Compound	Space group	Case	Functional	Remark	Result	observed
Ba7Sb4O	C2/m	neutral Sb vacancy (7-fold site), 36-atom cell	DFT-HSE06	-	computed widest band gap in the vicinity of the Fermi level 0.644 eV; total spin moment m_s of the cell 1 Bohr magnetons; maximum site-projected spin moment 0.014 Bohr magnetons	-
wurtzite magnesium telluride	-	-	r²SCAN0	-	computed widest band gap in the vicinity of the Fermi level 4.434 eV; computed E_gap (HOMO-LUMO) 4.434 eV	band gap = 3.49 eV (β, wurtzite, direct)
MgHfTi2O7	C2	Se substituting for O (site 1 of 4), 1 in 21	GW (G0W0 from r²SCAN)	-	computed widest band gap in the vicinity of the Fermi level 4.812 eV; computed E_gap (HOMO-LUMO) 4.812 eV	-
YAlGeO5	Pbam	-	r²SCAN0	-	computed widest band gap in the vicinity of the Fermi level 7.106 eV; computed E_gap (HOMO-LUMO) 7.106 eV	-
CdMn2Br6	-	2D sheet	DFT-HSE06	-	computed widest band gap in the vicinity of the Fermi level 4.173 eV; computed E_gap (HOMO-LUMO) 4.173 eV; maximum site-projected spin moment 4.640 Bohr magnetons	-
As2Se3	C2/m	Co substituting for As (3-fold site), 1 in 12	rVV10	-	computed widest band gap in the vicinity of the Fermi level 0.445 eV; computed E_gap (HOMO-LUMO) 0.445 eV	undoped As2Se3 (amorphous): optical gap = 1.76 eV (300 K, liquid quenched)
monoclinic InAl7N8	Cm	neutral vacant aluminum site (VAl) (site 4 of 5), periodic cell with 32 atoms	DFT-r2SCAN	-	computed widest band gap in the vicinity of the Fermi level 1.497 eV; computed E_gap (HOMO-LUMO) 0.473 eV	-
W2SSeTe2	P3m1	-	DFT-HSE06	-	computed widest band gap in the vicinity of the Fermi level 0.939 eV; computed E_gap (HOMO-LUMO) 0.939 eV	-
MgO2	Pa-3	Lu substituting for Mg, 1 in 16	DFT-HSE06	-	computed widest band gap in the vicinity of the Fermi level 4.623 eV; computed E_gap (HOMO-LUMO) 0.000 eV; total spin moment m_s of the cell 1 Bohr magnetons; maximum site-projected spin moment 0.076 Bohr magnetons	MgO2 (Pa-3): optical gap = 4.41 eV (nanostructure, UV-Vis absorption)
cubic silver tetracyanoborate (AgBC4N4)	P-43m	antimony incorporated on the boron sublattice (SbB), site fraction 1/4	DFT-PBEsol	-	computed widest band gap in the vicinity of the Fermi level 2.947 eV; computed E_gap (HOMO-LUMO) 2.947 eV	-
alpha-SrSiO3	C2/c	Mn substituting for Si (site 2 of 2), 1 in 6	DFT-HSE06	-	computed widest band gap in the vicinity of the Fermi level 2.959 eV; computed E_gap (HOMO-LUMO) 2.959 eV; total spin moment m_s of the cell 3 Bohr magnetons; maximum site-projected spin moment 2.476 Bohr magnetons	-
rhombohedral In7Te10	R32	-	DFT-HSE06	-	computed widest band gap in the vicinity of the Fermi level 1.764 eV; computed E_gap (HOMO-LUMO) 1.764 eV	-
NbV2Al	Fm-3m	W substituting for Nb, 1 in 8	SCAN+rVV10	-	computed widest band gap in the vicinity of the Fermi level 0.510 eV; computed E_gap (HOMO-LUMO) 0.000 eV	-
orthorhombic strontium hafnate (SrHfO3)	Cmcm	-	optB86b-vdW	-	computed widest band gap in the vicinity of the Fermi level 4.001 eV; computed E_gap (HOMO-LUMO) 4.001 eV	SrHfO3 (cubic perovskite, Pm-3m): band gap = 6.1 eV
monoclinic Pb3SSe2	C2/c	chlorine incorporated on the sulfur sublattice (ClS), site fraction 1/6	DFT-r2SCAN	-	computed widest band gap in the vicinity of the Fermi level 0.674 eV; computed E_gap (HOMO-LUMO) 0.000 eV	-
orthorhombic In4Ga3AlN8	Cmm2	-	r²SCAN+D4	-	computed widest band gap in the vicinity of the Fermi level 1.020 eV; computed E_gap (HOMO-LUMO) 1.020 eV	-
rhombohedral K3WO3F3	R3	-	DFT-HSE06	-	computed widest band gap in the vicinity of the Fermi level 6.272 eV; computed E_gap (HOMO-LUMO) 6.272 eV	K3WO3F3 (phase not stated): band gap = 4.3 eV (single crystal, inter-band transition energy)
trigonal MgCd5S2Te4	P3m1	-	DD-r²SCANH	-	computed widest band gap in the vicinity of the Fermi level 1.462 eV; computed E_gap (HOMO-LUMO) 1.462 eV	-
cubic SrCu4Sn	F-43m	iron incorporated on the copper sublattice (FeCu), site fraction 1/16	DFT-HSE06	-	computed widest band gap in the vicinity of the Fermi level 0.232 eV; computed E_gap (HOMO-LUMO) 0.232 eV; total spin moment m_s of the cell 3 Bohr magnetons; maximum site-projected spin moment 2.924 Bohr magnetons	-
pyrite-type zinc peroxide	-	lead incorporated on the zinc sublattice (PbZn), site fraction 1/16	DFT-PBEsol	-	computed widest band gap in the vicinity of the Fermi level 2.060 eV; computed E_gap (HOMO-LUMO) 2.060 eV	ZnO2 (Pa-3): band gap = 4.6 eV (nanostructure, optical absorption)
trigonal HfZrTiS6	P3m1	nitrogen incorporated on the sulfur sublattice (NS) (site 1 of 6), site fraction 1/24	r²SCAN+D3(BJ)	doubtful	computed widest band gap in the vicinity of the Fermi level 0.413 eV	-
orthorhombic Ag2HgGeS2Se2	Fmm2	chlorine incorporated on the selenium sublattice (ClSe), site fraction 1/8	DFT-HSE06	-	computed widest band gap in the vicinity of the Fermi level 0.553 eV; computed E_gap (HOMO-LUMO) 0.000 eV	-
monoclinic K2YBiS4	P2/m	antimony incorporated on the bismuth sublattice (SbBi), site fraction 1/4	DFT-HSE06	-	computed widest band gap in the vicinity of the Fermi level 2.484 eV; computed E_gap (HOMO-LUMO) 2.484 eV	-
orthorhombic Mg2HgS3	Fdd2	cadmium incorporated on the mercury sublattice (CdHg), 12.5% Cd substitution	DFT-HSE06	-	computed widest band gap in the vicinity of the Fermi level 2.817 eV; computed E_gap (HOMO-LUMO) 2.817 eV	-